revPBE predicts that wurtzite GaAs (P63mc) (-1.5% uniaxial strain along [11-20]) (remark: without LO-TO splitting) has a maximum zone-center phonon frequency (no LO-TO splitting) of 253 cm-1. Measurements on GaAs (P63mc) find a highest zone-centre phonon of 267 cm⁻¹ (nanostructure, Raman scattering at room temperature).

rVV10 predicts that molybdenum trisulfide (#11) (remark: without LO-TO splitting) has a maximum zone-center phonon frequency (no LO-TO splitting) of 511 cm-1.

GGA-PBEsol predicts that Si3Ge2Sn (#156) ((0001) biaxial strain, ε = +2.4%) (remark: without LO-TO splitting) has a maximum zone-center phonon frequency (no LO-TO splitting) of 415 cm-1.

r2SCAN meta-GGA gives B2 CoGa ((001) biaxial strain, ε = -4.5%) (remark: doubtful: differences from other cells or methods may come from unequal k-meshes, smearings or other settings; without LO-TO splitting) a maximum zone-center phonon frequency (no LO-TO splitting) of 269 cm-1.

GGA-PBEsol gives Cs4Au6S5 (#157) (remark: without LO-TO splitting) a maximum zone-center phonon frequency (no LO-TO splitting) of 356 cm-1.

Tersoff (force field) predicts that Ge5Si (#156) ((11-20) biaxial strain, ε = +1.5%) (remark: without LO-TO splitting) has a maximum zone-center phonon frequency (no LO-TO splitting) of 416 cm-1.

r2SCAN meta-GGA gives alpha-NiS (P63/mmc) (remark: without LO-TO splitting) a maximum zone-center phonon frequency (no LO-TO splitting) of 294 cm-1. As measured, NiS (R3m) has a highest zone-centre phonon of 370 cm⁻¹ (Raman).

GGA-PBEsol predicts that SnSi2Ge3 (#44) ((001) biaxial strain, ε = +1.2%) (remark: without LO-TO splitting) has a maximum zone-center phonon frequency (no LO-TO splitting) of 390 cm-1.

GGA-PBEsol gives Ga3As2Sb (#44) ((100) biaxial strain, ε = -2%) (remark: without LO-TO splitting) a maximum zone-center phonon frequency (no LO-TO splitting) of 278 cm-1.

PET-OMAD-S (machine-learned potential) predicts that BiSbSe3 (Immm) (remark: without LO-TO splitting) has a maximum zone-center phonon frequency (no LO-TO splitting) of 171 cm-1.

r2SCAN meta-GGA gives ordered Ge0.125Si0.875 (#160) (lattice parameters set to SnSi7 values) (remark: without LO-TO splitting) a maximum zone-center phonon frequency (no LO-TO splitting) of 478 cm-1.

SevenNet-0 (machine-learned potential) gives ZnHfO3 (R3c) (remark: without LO-TO splitting) a maximum zone-center phonon frequency (no LO-TO splitting) of 729 cm-1.

GGA-PBEsol gives a two-dimensional (2D) nanosheet of germanium selenide (biaxial strain ε_∥ = +0.5%) (remark: without LO-TO splitting) a maximum zone-center phonon frequency (no LO-TO splitting) of 239 cm-1.

GGA-PBE predicts that matlockite-type SrFBr (ε_[110] = -3%, uniaxial) (remark: without LO-TO splitting) has a maximum zone-center phonon frequency (no LO-TO splitting) of 286 cm-1.

GGA-PBEsol predicts that wurtzite boron nitride ((10-10) biaxial strain, ε = -1%) (remark: without LO-TO splitting) has a maximum zone-center phonon frequency (no LO-TO splitting) of 1131 cm-1. As measured, unstrained BN (hexagonal, AA' stacking, P63/mmc) has a highest zone-centre phonon of 1366 cm⁻¹ (Raman spectroscopy).

GFN1-xTB (tight binding) predicts that ordered Si0.5Ge0.5 (#51) (remark: without LO-TO splitting) has a maximum zone-center phonon frequency (no LO-TO splitting) of 433 cm-1. Experimentally, Si0.5Ge0.5 (diamond-type random alloy, Fd-3m) has a highest zone-centre phonon of 490 cm⁻¹ (film, 300 K, Raman scattering).

PET-OMat-S (machine-learned potential) gives bismuth oxyselenide (#139) (remark: without LO-TO splitting) a maximum zone-center phonon frequency (no LO-TO splitting) of 415 cm-1.

PBE+D3(BJ) gives ordered WS0.5Se1.5 (#156) (ε_[1-100] = -1%, uniaxial) (remark: without LO-TO splitting) a maximum zone-center phonon frequency (no LO-TO splitting) of 414 cm-1.

MACE-MPA-0 (machine-learned potential) predicts that Mg2GeO2S2 (Cm) (remark: without LO-TO splitting) has a maximum zone-center phonon frequency (no LO-TO splitting) of 553 cm-1.

r2SCAN meta-GGA gives SbNbO4 (#65) (at a pressure of 4 GPa) (remark: without LO-TO splitting) a maximum zone-center phonon frequency (no LO-TO splitting) of 677 cm-1.

GGA-PBE gives AgCuO (#67) (+3.6% [001] uniaxial strain, lateral dimensions fixed) (remark: without LO-TO splitting) a maximum zone-center phonon frequency (no LO-TO splitting) of 630 cm-1.

GGA-PBE gives ordered Ge0.25Si0.75 (#160) ((0001) biaxial strain, ε = -1%) (remark: without LO-TO splitting) a maximum zone-center phonon frequency (no LO-TO splitting) of 492 cm-1. Experimentally, Ge0.25Si0.75 (diamond-type random alloy, Fd-3m) has a highest zone-centre phonon of 502 cm⁻¹ (film, 300 K, Raman scattering).

GGA-PBE predicts that hexagonal lanthanum oxide (-2.4% biaxial strain parallel to (0001), zero out-of-plane strain) (remark: without LO-TO splitting) has a maximum zone-center phonon frequency (no LO-TO splitting) of 454 cm-1. Experimentally, unstrained La2O3 (P-3m1) has a highest zone-centre phonon of 408 cm⁻¹ (single crystal, Raman spectroscopy).

SevenNet-l3i5 (machine-learned potential) predicts that ordered Nb0.5Ta0.5C (#123) (remark: without LO-TO splitting) has a maximum zone-center phonon frequency (no LO-TO splitting) of 528 cm-1.

MACE-MPA-0 (machine-learned potential) predicts that Li2ZnSnS4 (#31) (remark: without LO-TO splitting) has a maximum zone-center phonon frequency (no LO-TO splitting) of 389 cm-1.

SevenNet-0 (machine-learned potential) gives LiNbO2S (#9) (remark: without LO-TO splitting) a maximum zone-center phonon frequency (no LO-TO splitting) of 863 cm-1.

rigid-ion Morse (force field) gives hexagonal barium titanate (#194) (ε_[1-100] = +1%, uniaxial) (remark: without LO-TO splitting) a maximum zone-center phonon frequency (no LO-TO splitting) of 816 cm-1. Measurements on unstrained BaTiO3 (P4mm) find a highest zone-centre phonon of 515 cm⁻¹ (single crystal, Raman).

GGA-PBE gives CsTlBrF2 (Imm2) (remark: without LO-TO splitting) a maximum zone-center phonon frequency (no LO-TO splitting) of 334 cm-1.

GGA-PBEsol gives ordered In0.75Al0.25As (#8) (remark: without LO-TO splitting) a maximum zone-center phonon frequency (no LO-TO splitting) of 330 cm-1.

SevenNet-l3i5 (machine-learned potential) gives MgH2TeO5 (#15) (remark: without LO-TO splitting) a maximum zone-center phonon frequency (no LO-TO splitting) of 3157 cm-1.

MACE-MPA-0 (machine-learned potential) gives Zn2Sn2GeO8 (#12) (remark: without LO-TO splitting) a maximum zone-center phonon frequency (no LO-TO splitting) of 674 cm-1.

GGA-PBE gives hexagonal zinc telluride (#186) (remark: without LO-TO splitting) a maximum zone-center phonon frequency (no LO-TO splitting) of 170 cm-1. In the lab, ZnTe (F-43m) shows a highest zone-centre phonon of 176.8 cm⁻¹ (inelastic neutron scattering at room temperature).